At the MACE-MPA-0 (machine-learned potential) level, CaZnPN (space group P4/nmm) shows a Hill shear modulus of 29.42 GPa, a modulus of elasticity (Hill average) of 78.39 GPa, a stiffness matrix element C11 of 121.8 GPa, a stiffness matrix element C12 of 34.06 GPa, a stiffness matrix element C13 of 61.15 GPa and a stiffness matrix element C33 of 163.7 GPa. At the PBEsol level, MoSnCu$_6$Se$_4$S$_4$ (space group Imm2) shows a Hill shear modulus of 23.11 GPa, a modulus of elasticity (Hill average) of 61.56 GPa, a Poisson's ratio from the Hill-averaged bulk and shear moduli of 0.332, a polycrystalline longitudinal sound velocity of 4.172 km/s and a polycrystalline shear wave velocity of 2.093 km/s. According to LDA, PbAg2Se2 (space group P-3m1) has a Hill shear modulus of 19.05 GPa, a modulus of elasticity (Hill average) of 52.45 GPa, a stiffness matrix element C11 of 94.42 GPa, a stiffness matrix element C12 of 59.37 GPa, a stiffness matrix element C13 of 58.02 GPa and a stiffness matrix element C33 of 96.91 GPa. According to PBEsol, KNaSeO$_4$ (space group I-4) has a Hill shear modulus of 5.55 GPa, a modulus of elasticity (Hill average) of 15.44 GPa, a stiffness matrix element C11 of 38.74 GPa, a stiffness matrix element C12 of 20.84 GPa and a stiffness matrix element C13 of 19.46 GPa. At the PET-MAD-S 1.6 (machine-learned potential) level, AlCuPt$_2$ (space group Cmmm) shows a Hill shear modulus of 83.61 GPa, a modulus of elasticity (Hill average) of 218.1 GPa, an E − E(I4/mmm) of 55.86 meV atom⁻¹, a Poisson's ratio from the Hill-averaged bulk and shear moduli of 0.304, a polycrystalline longitudinal sound velocity of 4.539 km/s and a polycrystalline shear wave velocity of 2.408 km/s. According to PET-OMat-S (machine-learned potential), AuAg$_2$RbS$_2$ (space group C2/m) has a Hill shear modulus of 5.01 GPa, a modulus of elasticity (Hill average) of 12.89 GPa, a Poisson's ratio from the Hill-averaged bulk and shear moduli of 0.288, a polycrystalline longitudinal sound velocity of 1.826 km/s, a polycrystalline shear wave velocity of 0.997 km/s and a Debye temperature (elastic) of 105.5 K. According to PBEsol, Rh$_3$K$_3$TeSe$_5$ (space group Cm) has a Hill shear modulus of 28.62 GPa, a modulus of elasticity (Hill average) of 73.01 GPa, a highest Gamma-point phonon wavenumber of the calculated cell of 232.5 cm^-1, an energy of mixing ΔE$_{mix}$ (reference states: KRhSe$_2$ and KRhTe$_2$, both in space group R-3m) of 11.33 meV atom⁻¹, a Poisson's ratio from the Hill-averaged bulk and shear moduli of 0.276 and a polycrystalline longitudinal sound velocity of 4.032 km/s. At the PBEsol level, ordered KCd$_{0.5}$Zn$_{0.5}$P (space group P-6m2) shows a Hill shear modulus of 24.05 GPa, a modulus of elasticity (Hill average) of 59.16 GPa, a stiffness matrix element C11 of 108.2 GPa, a stiffness matrix element C12 of 39.96 GPa and a stiffness matrix element C13 of 10.78 GPa. According to PET-OMAD-S (machine-learned potential), CuMgSr (space group P4/nmm) has a Hill shear modulus of 13.14 GPa, a modulus of elasticity (Hill average) of 34.52 GPa, a stiffness matrix element C11 of 44.15 GPa, a stiffness matrix element C12 of 30.06 GPa, a stiffness matrix element C13 of 24.54 GPa and a stiffness matrix element C33 of 34.92 GPa. At the PET-OMAD-S (machine-learned potential) level, KCsS (space group R-3m) shows a Hill shear modulus of 7.33 GPa, a modulus of elasticity (Hill average) of 19.25 GPa, a stiffness matrix element C11 of 25.57 GPa, a stiffness matrix element C12 of 12.27 GPa, a stiffness matrix element C13 of 13.45 GPa and a stiffness matrix element C33 of 24.66 GPa. According to PET-MAD-S 1.6+D3(BJ) (machine-learned potential), YNaPoTe (space group R-3m) has a Hill shear modulus of 20.77 GPa, a modulus of elasticity (Hill average) of 51.18 GPa, a stiffness matrix element C11 of 69.13 GPa, a stiffness matrix element C12 of 17.97 GPa, a stiffness matrix element C13 of 17.85 GPa and a stiffness matrix element C33 of 46.10 GPa. At the MACE-MPA-0 (machine-learned potential) level, Lu$_2$YMgO (space group P4/mmm) shows a Hill shear modulus of 39.37 GPa, a modulus of elasticity (Hill average) of 101.7 GPa, a stiffness matrix element C11 of 107.8 GPa, a stiffness matrix element C12 of 71.16 GPa, a stiffness matrix element C13 of 62.47 GPa and a stiffness matrix element C33 of 122.2 GPa. According to PET-MAD-S 1.6 (machine-learned potential), Ag$_3$CuRb$_2$Fr$_2$Te$_4$ (space group Cm) has a Hill shear modulus of 12.53 GPa, a modulus of elasticity (Hill average) of 32.17 GPa, a highest Gamma-point phonon wavenumber of the calculated cell of 155.7 cm^-1, an energy of mixing ΔE$_{mix}$ (reference states: FrRbAg$_2$Te$_2$ and FrRbCu$_2$Te$_2$, both in space group P-3m1) of 10.03 meV atom⁻¹, a Poisson's ratio from the Hill-averaged bulk and shear moduli of 0.283 and a polycrystalline longitudinal sound velocity of 2.671 km/s. According to PET-OMat-S (machine-learned potential), RuLa$_2$Te (space group R-3m) has a Hill shear modulus of 24.15 GPa, a modulus of elasticity (Hill average) of 63.71 GPa, a stiffness matrix element C11 of 89.37 GPa, a stiffness matrix element C12 of 37.47 GPa, a stiffness matrix element C13 of 47.59 GPa and a stiffness matrix element C33 of 84.48 GPa. At the PET-MAD-S 1.6+D3(BJ) (machine-learned potential) level, YGe$_2$NbO$_8$ (space group I-4) shows a Hill shear modulus of 85.20 GPa, a modulus of elasticity (Hill average) of 224.7 GPa, a stiffness matrix element C11 of 382.6 GPa, a stiffness matrix element C12 of 169.8 GPa, a stiffness matrix element C13 of 128.4 GPa and a stiffness matrix element C33 of 277.2 GPa. According to PET-MAD-S 1.6 (machine-learned potential), Lu$_3$C$_2$ (space group P-3m1) has a Hill shear modulus of 44.92 GPa, a modulus of elasticity (Hill average) of 111.2 GPa, a stiffness matrix element C11 of 169.7 GPa, a stiffness matrix element C12 of 40.85 GPa, a stiffness matrix element C13 of 47.65 GPa and a stiffness matrix element C33 of 73.10 GPa. At the PBEsol level, ZrMgNa$_2$Te$_4$ (space group P2/m) shows a Hill shear modulus of 17.12 GPa, a modulus of elasticity (Hill average) of 43.78 GPa, a Poisson's ratio from the Hill-averaged bulk and shear moduli of 0.278, a polycrystalline longitudinal sound velocity of 3.362 km/s, a polycrystalline shear wave velocity of 1.863 km/s and a Debye temperature (elastic) of 202.8 K. According to PBEsol, BiMg$_2$SbO$_6$ (space group R-3) has a Hill shear modulus of 69.11 GPa, a modulus of elasticity (Hill average) of 175.8 GPa, a stiffness matrix element C11 of 246.0 GPa, a stiffness matrix element C12 of 81.73 GPa and a stiffness matrix element C13 of 75.61 GPa. According to SevenNet-0 (machine-learned potential), CdZnSrF$_6$ (space group P312) has a Hill shear modulus of 22.38 GPa, a modulus of elasticity (Hill average) of 60.21 GPa, a highest Gamma-point phonon wavenumber of the calculated cell of 400.5 cm^-1, an energy of mixing ΔE$_{mix}$ (reference states: SrZn$_2$F$_6$ and SrCd$_2$F$_6$, both in space group P-31m) of 4.958 meV atom⁻¹, a Poisson's ratio from the Hill-averaged bulk and shear moduli of 0.345 and a polycrystalline longitudinal sound velocity of 4.655 km/s. At the PET-OMat-S (machine-learned potential) level, NiRu$_5$ (space group P-6m2) shows a Hill shear modulus of 148.5 GPa, a modulus of elasticity (Hill average) of 377.3 GPa, a stiffness matrix element C11 of 488.5 GPa, a stiffness matrix element C12 of 165.9 GPa, a stiffness matrix element C13 of 159.2 GPa and a stiffness matrix element C33 of 516.5 GPa. At the MACE-MPA-0 (machine-learned potential) level, Sn$_2$NiCaGe (space group I4mm) shows a Hill shear modulus of 18.54 GPa, a modulus of elasticity (Hill average) of 50.36 GPa, a stiffness matrix element C11 of 86.51 GPa, a stiffness matrix element C12 of 39.35 GPa, a stiffness matrix element C13 of 48.19 GPa and a stiffness matrix element C33 of 89.13 GPa. According to PBEsol, CdRbAs (space group P4/nmm) has a Hill shear modulus of 15.18 GPa, a modulus of elasticity (Hill average) of 37.95 GPa, a stiffness matrix element C11 of 61.33 GPa, a stiffness matrix element C12 of 11.93 GPa, a stiffness matrix element C13 of 14.30 GPa and a stiffness matrix element C33 of 32.48 GPa. According to EAM (force field), CoMo$_3$ (space group Cmmm) (remark: doubtful: it relaxed to a cell whose proportions differ from the given one's by over 8%) has a Hill shear modulus of 84.08 GPa, a modulus of elasticity (Hill average) of 221.6 GPa, a Poisson's ratio from the Hill-averaged bulk and shear moduli of 0.318, a polycrystalline longitudinal sound velocity of 5.695 km/s, a polycrystalline shear wave velocity of 2.944 km/s and a Debye temperature (elastic) of 399.3 K. At the PET-OMAD-S (machine-learned potential) level, HgCu$_2$SiSe$_2$Te$_2$ (space group Fmm2) shows a Hill shear modulus of 20.44 GPa, a modulus of elasticity (Hill average) of 54.92 GPa, a Poisson's ratio from the Hill-averaged bulk and shear moduli of 0.343, a polycrystalline longitudinal sound velocity of 3.643 km/s, a polycrystalline shear wave velocity of 1.779 km/s and a Debye temperature (elastic) of 204.3 K. At the PBEsol level, In2Al2As3Sb (space group R3m) shows a Hill shear modulus of 27.04 GPa, a modulus of elasticity (Hill average) of 70.09 GPa, a stiffness matrix element C11 of 96.19 GPa, a stiffness matrix element C12 of 39.74 GPa, a stiffness matrix element C13 of 32.83 GPa and a stiffness matrix element C33 of 112.0 GPa. According to LDA, rock-salt SnTe has a Hill shear modulus of 33.57 GPa, a modulus of elasticity (Hill average) of 82.55 GPa, a stiffness matrix element C11 of 149.3 GPa, a stiffness matrix element C12 of 1.63 GPa, a stiffness matrix element C44 of 18.55 GPa and a Poisson's ratio from the Hill-averaged bulk and shear moduli of 0.229. Experiment gives it a shear modulus of 20.8 GPa (isotropic average of measured elastic constants), a Young's modulus of 51.2 GPa (ultrasonic pulse echo), a C11 of 109.3 GPa (cubic, 293 K), a C12 of 2.1 GPa (298 K), a C44 of 11.72 GPa (298 K) and a Poisson's ratio of 0.267 (isotropic average of measured elastic constants). At the PBEsol level, Mg$_6$S$_2$Te$_3$Se (space group P1) shows a Hill shear modulus of 13.95 GPa, a modulus of elasticity (Hill average) of 37.86 GPa, a Poisson's ratio from the Hill-averaged bulk and shear moduli of 0.357, a polycrystalline longitudinal sound velocity of 4.351 km/s and a polycrystalline shear wave velocity of 2.054 km/s. At the PBEsol level, GaAl$_4$As$_3$Bi$_2$ (space group R3m) shows a Hill shear modulus of 28.54 GPa, a modulus of elasticity (Hill average) of 73.28 GPa, a stiffness matrix element C11 of 98.31 GPa, a stiffness matrix element C12 of 39.35 GPa, a stiffness matrix element C13 of 30.58 GPa and a stiffness matrix element C33 of 110.4 GPa. According to PET-OMat-S (machine-learned potential), TaTiSi$_2$ (space group Pmc2$_1$) has a Hill shear modulus of 98.29 GPa, a modulus of elasticity (Hill average) of 248.2 GPa, a Poisson's ratio from the Hill-averaged bulk and shear moduli of 0.262, a polycrystalline longitudinal sound velocity of 6.243 km/s, a polycrystalline shear wave velocity of 3.543 km/s and a Debye temperature (elastic) of 474.4 K. At the PET-OMAD-S (machine-learned potential) level, LaCaAsS (space group R3m) shows a Hill shear modulus of 28.35 GPa, a modulus of elasticity (Hill average) of 73.70 GPa, a stiffness matrix element C11 of 98.86 GPa, a stiffness matrix element C12 of 43.87 GPa, a stiffness matrix element C13 of 46.86 GPa and a stiffness matrix element C33 of 81.50 GPa. According to MACE-MPA-0 (machine-learned potential), In$_3$Au$_2$ (space group P-3m1) has a Hill shear modulus of 6.95 GPa, a modulus of elasticity (Hill average) of 19.85 GPa, a stiffness matrix element C11 of 64.56 GPa, a stiffness matrix element C12 of 44.96 GPa, a stiffness matrix element C13 of 38.84 GPa and a stiffness matrix element C33 of 46.32 GPa. At the PET-OMat-S (machine-learned potential) level, PdNi$_2$Sc$_9$ (space group Immm) shows a Hill shear modulus of 32.34 GPa, a modulus of elasticity (Hill average) of 82.80 GPa, a highest Gamma-point phonon wavenumber of the calculated cell of 242.6 cm^-1, an energy of mixing ΔE$_{mix}$ (reference states: Sc$_3$Ni and Sc$_3$Pd, both in space group Immm) of 5.621 meV atom⁻¹, a Poisson's ratio from the Hill-averaged bulk and shear moduli of 0.280 and a polycrystalline longitudinal sound velocity of 4.994 km/s.